First-principles data

Formula; Space group; Case; Method; Remark; Result; expt.
SnSbTe; P4/nmm; -; r2SCAN+rVV10; -; "width of the photon-energy interval showing hyperbolic behaviour 0.00 eV; CIELAB chroma 1; L* 91; a* 1; b* value 1; minimum principal-axis plasma energy ħω_p,min 4.64 eV"; -
Dy6ErS8; Fm-3m; -; linear response in r2SCAN; -; electron-phonon coupling constant λ 0.42; -
NdTa2O6; Pmma; -; DFT (r2SCAN); -; volume 13.6 Å3/atom; -
Zr2TiS3Br3; Pmmn; -; r2SCAN+rVV10; -; formation energy per atom -1.69 eV atom⁻¹; -
HgCo2O4; Fd-3m; -; r2SCAN+U; -; "shear modulus μ 53 GPa; elastic modulus 147 GPa"; -
spinel MgRh2O4; -; (100) surface plane; DFT (r2SCAN); may be polar; surface energy γ 1.93 J m⁻²; -
AlNOF4; P4bm; -; hybrid DFT (HSE06); -; computed lowest direct bandgap 4.09 eV; -
Li3N; Fm-3m; temperature: 600, bands: hse06, doping: 21; r2SCAN's bands fitted to HSE06's (with spin-orbit coupling); -; signed HSE06+SOC energy gap of the underlying bands (negative = overlap) 4.93 eV; -
BeScAlTiO6; Pna21; temperature: 300; hybrid DFT (HSE06); -; "BTE-calculated κ_latt in the direction of easiest heat flow at 300 K (DFT-HSE06) 9.88 W m-1 K-1; isotropic average of κl at 300 K in the absence of isotopic disorder (HSE06 Boltzmann transport calculation) 9.33 W m-1 K-1; proportion of heat-carrying phonon scattering due to 4-phonon interactions at 300 K (Peierls-Boltzmann equation, HSE06 hybrid functional) 2.4 %; Λ50 at 300 K (phonon BTE, HSE06) 55.3 nm; aa component of the lattice thermal conductivity tensor at 300 K (phonon Boltzmann equation, DFT-HSE06) 8.13 W m-1 K-1; phononic thermal conductivity κph parallel to the crystallographic b axis at 300 K from the BTE at the HSE06 level 9.88 W m-1 K-1"; -
Mg3CuGa4; P4/mmm; -; DFT (r2SCAN); -; computed band-gap energy 0.00 eV; -
Ga2BiSb2; P3m1; gap: HSE06, wavelength: 365, period: 100, width: 30, height: 150; r2SCAN, with independent particles; -; "365 nm refractive index (RI) of the film 3.26; film extinction coefficient at 365 nm 3.28"; -
KNbO2; P63/mmc; -; DFT (r2SCAN); -; bulk modulus K 154 GPa; -
TiGeO4; I41md; -; hybrid DFT (HSE06); -; BTE-calculated κ_latt in the direction of easiest heat flow at 300 K (DFT-HSE06) 8.67 W m-1 K-1; -
HgIn4P4S; R3m; -; phonons at Γ and the response to a field (r2SCAN+rVV10); -; "εs (AMSET input) 14.4; effective polar optical phonon energy 20 meV"; -
Ag2Mo3O9; P-3m1; -; DFT (r2SCAN); -; bulk modulus K 230 GPa; -
LuTa7O19; P-6c2; (0001) surface plane; DFT (r2SCAN); -; surface energy γ 1.56 J m⁻²; -
NiHfO3; R-3; -; r2SCAN+U; -; "computed lowest direct bandgap 4.15 eV; computed band gap with SOC 4.08 eV"; -
WB2S4; P-3m1; -; r2SCAN+rVV10; -; bulk modulus K 59 GPa; -
Tl2MgSnTe4; I-42m; temperature: 300; Boltzmann equation in r2SCAN+rVV10; -; "average κ_lat (r2SCAN+vdW, 300 K) 0.36 W m-1 K-1; lattice contribution to the thermal conductivity along the least conducting axis at 300 K, calculated by solving the BTE with the r²SCAN functional 0.27 W m-1 K-1; κph anisotropy ratio (max/min, 300 K, r2SCAN-BTE) 2.04; mean relative phonon linewidth at 300 K (BTE, r2SCAN) 6.94 %; fractional contribution of intermode tunnelling to κph at T = 300 K from the phonon Boltzmann equation in r2SCAN 19.92 %"; -
Fe8Co3Pt; I4/mmm; (112) surface plane; DFT (r2SCAN); -; vacuum work function 4.07 eV; -
LaNbO4; P2/c; -; r2SCAN, at 300 K with vibrations; -; mean atomic volume at T = 300 K (r²SCAN, lattice vibrations included) 13.93 Å3/atom; LaNbO4 (C2/c): volume = 13.95 Å³/atom (diffraction)
LiTiIrSi; F-43m; temperature: 900, bands: hse06, carriers: holes, doping: 19; strained cells' levels (r2SCAN, without spin-orbit coupling); -; hole deformation potential 1.6 eV; -
orthorhombic Y2W3O12; -; (100) surface plane; DFT (r2SCAN); -; ionization potential (IP) 8.17 eV; -
Co2Be2B; P-3m1; -; DFT (PBEsol); -; bulk modulus K 186 GPa; -